DFT results

With HSE06, we obtain for InGa3Se4 (P63mc) a calculated bandgap of 1.55 eV. Measurements on BaTi2O5 (C2) find an optical gap of 3.4 eV (roughly, at an unstated temperature, from the optical absorption edge, on a single crystal). Calculations on BaTi2O5 (Cmce) with HSE06 yield a calculated bandgap of 4.39 eV. With r²SCANh, we obtain for Bi3Ta12O32(AsO4) (Cm) a calculated bandgap of 4.24 eV. Calculations on delta′-LiAl3 with HSE06 yield a calculated bandgap of 0.00 eV. With r²SCAN, we obtain for orthorhombic ZnTeO4 (No. 65) a calculated bandgap of 0.91 eV. Calculations on monoclinic Pd4Ag3 intermetallic (No. 12) with r²SCAN yield a calculated bandgap of 0.00 eV. With r²SCAN, we obtain for AgPd5S8 (F-43m) a calculated bandgap of 0.00 eV. Calculations on tetragonal Cu3GaTe4 (copper gallium telluride) (No. 121) with HSE06 yield a calculated bandgap of 0.00 eV. Calculations on orthorhombic CaY2S4 (calcium yttrium sulfide) (No. 62) with r²SCAN yield a calculated bandgap of 1.93 eV. In the lab, GeS0.25Se0.75 (alloy, Pnma) shows a band gap of 1.27 eV (nanostructure, diffuse reflectance). With G0W0 with spin-orbit coupling, we obtain for orthorhombic Ge4Se3S (No. 31) a calculated bandgap of 1.00 eV. Calculations on trigonal MgGa2Te4 (magnesium gallium telluride) (No. 164) with HSE06+D3 yield a calculated bandgap of 0.78 eV. Calculations on Zn2AsI (I-42d) with HSE06 yield a calculated bandgap of 2.30 eV. Calculations on MoSI (F-43m) with HSE06 yield a calculated bandgap of 1.76 eV. With r²SCAN+rVV10, we obtain for tetragonal La2Sc2O (lanthanum scandium oxide) (No. 123) a calculated bandgap of 0.00 eV. With HSE06, we obtain for orthorhombic lead(II) zirconate (No. 38) a calculated bandgap of 3.69 eV. With r²SCAN, we obtain for orthorhombic ScPd2Sn2 intermetallic (No. 59) a calculated bandgap of 0.00 eV. Calculations on Sr3Ac2Sn4 (Pnma) (no spin) with r²SCAN+rVV10 yield a calculated bandgap of 0.42 eV. With HSE06, we obtain for monoclinic La2O(CN2)2 (No. 15) a calculated bandgap of 4.54 eV. Calculations on cubic Si63C (No. 215) (spin-unpolarized) with HSE06 yield a calculated bandgap of 1.10 eV. With r²SCAN, we obtain for triclinic Mg7NiIn8F40 (magnesium nickel indium fluoride) (No. 2) a calculated bandgap of 3.11 eV. With B3LYP, we obtain for Pb7Ti16O46(CO2) (C2/m) a calculated bandgap of 2.55 eV. With G0W0 with spin-orbit coupling, we obtain for orthorhombic In24NbV7O56 (indium niobium vanadium oxide) (No. 42) a calculated bandgap of 2.91 eV. Calculations on monoclinic Y5Pt2O12 (yttrium platinum oxide) (No. 12) with HSE06 yield a calculated bandgap of 0.00 eV. With r²SCAN+rVV10, we obtain for rhombohedral tristrontium tungstate (No. 148) a calculated bandgap of 3.56 eV.